Li2Co3F12 (P1) | r2SCAN+U | formation energy per atom -2.26 eV per atom
cubic Rb3Sb | derived from r2SCAN and from the RPA on the volume (on PBEsol's orbitals) | relative shrinkage in the random-phase approximation (RPA) 3.2 %
B1 Cs1 Li2 S3 (#62) | r²SCAN | formation energy per atom -1.25 eV per atom
Pb3InTe4 (Fm-3m) | r2SCAN+rVV10 | V/N 33.4 Å^3/atom
B1 O2 Tl1 (#4) | r²SCAN | V/N 17.4 Å^3/atom; vs measured: B1 O2 Tl1 (P41): volume = 15.91 Å³/atom (diffraction)
delta-LiAlO2 | r²SCAN | calculated energy band gap 7.12 eV
NpOs2Si2 (I4/mmm) | r²SCAN | V/N 16.9 Å^3/atom
La1 Ni1 P2 Ru1 (#119) | r²SCAN | largest local moment 0.27 μ_B | net magnetization 0.08 T | magnitude of the spin polarisation P at the Fermi energy 48 % | min(E_non-FM) − E_FM 1 meV per magnetic atom
As3 Li3 Mn2 Ni1 (#129), transition: Néel | PBE force theorem, mean field | T_N (MFA, magnetic force theorem) 1099 K
NaSnN (P63mc) | r²SCAN | ρ 4.94 g/cm³ | energy relative to competing phases 1 meV/atom | E_coh per atom 3.22 eV per atom
Ca2PbCl6 (Immm) | DD-RSH-CAM with spin-orbit coupling | calculated E_g^dir − E_g (DD-RSH-CAM) 0.12 eV
K1 O3 Ta1 (#46), compare: structure | PBEsol | PBEsol equilibrium volume 15.48 Å^3/atom | E_f (PBEsol) -2.661 eV per atom; vs measured: K1 O3 Ta1 (Pm-3m): volume = 12.69 Å³/atom (298 K, diffraction); K1 O3 Ta1 (perovskite, Pm-3m): formation enthalpy = -1408 kJ/mol (powder, calorimetry)
Hf1 Li1 N1 S1 (#166) | r²SCAN | V/N 14.1 Å^3/atom
AgI (P63/mmc) | r2SCAN+rVV10 | ρ 6.89 g/cm³ | energy relative to competing phases 23 meV/atom | E_coh per atom 2.56 eV per atom; vs measured: AgI (phase not stated): density = 5.68 g/cm³ (298 K), cohesive energy = 2.36 eV per atom (four-coordinate structure)
La2 N6 Nb1 Re1 (#7) | HSE06 | calculated lowest direct bandgap 1.66 eV
RbLuZnSe3 (Cmcm) | r²SCAN | formation energy per atom -1.60 eV per atom